Simulation summary

- Sr4CrOsTc2O12 [P2_1]: r²SCAN maximum on-site magnetic moment 2.22 Bohr magnetons, magnetic polarization J 0.00 T, energetic preference for ferromagnetism over the lowest-lying alternative ordering -309 meV per magnetic atom
- KCr2OF5 [P4/mmm]: r2SCAN+U theoretical density 3.63 g/cm^3, formation energy with respect to competing phases 118 meV atom⁻¹
- Re2CuAl2 [I4/mmm]: r²SCAN magnetic moment 0.0 μB per atom
- TlCuSe [P6_3/mmc]: r2SCAN+rVV10 magnetic moment 0.0 μB per atom
- Y3Ni [Pnma]: GGA-PBE calculated electronic band gap 0.0 eV [experiment: band gap = 0 eV (metallic, no gap)]
- Mn3Cu3SbAs2 [P-62m]: r²SCAN cell volume per atom 16 Å3/atom
- cubic Cu2Te: r²SCAN heat of formation 0.1 eV/atom [experiment: Cu2Te (phase not stated): formation enthalpy = -10 kcal/mol (298 K)]
- NaTl2O2F3 [R-3m]: r2SCAN+rVV10 cell volume per atom 14 Å3/atom
- CaAu2O4 [I4_1/a]: r2SCAN+rVV10 theoretical density 9.24 g/cm^3, formation energy with respect to competing phases -219 meV atom⁻¹, cohesive energy 4.31 eV/atom
- Cs3ScCl6 [I4/m]: r2SCAN+rVV10 theoretical density 3.10 g/cm^3, formation energy with respect to competing phases 41 meV atom⁻¹, cohesive energy 3.90 eV/atom
- P2O3 [P21/m]: GGA-PBE theoretical density 1.71 g/cm^3, formation energy with respect to competing phases 99 meV atom⁻¹, cohesive energy 4.79 eV/atom [experiment: P2O3 (monoclinic, P21/m): density = 2.13 g/cm³]
- KNaTl2S4 [P4/mcc]: HSE calculated electronic band gap 2.2 eV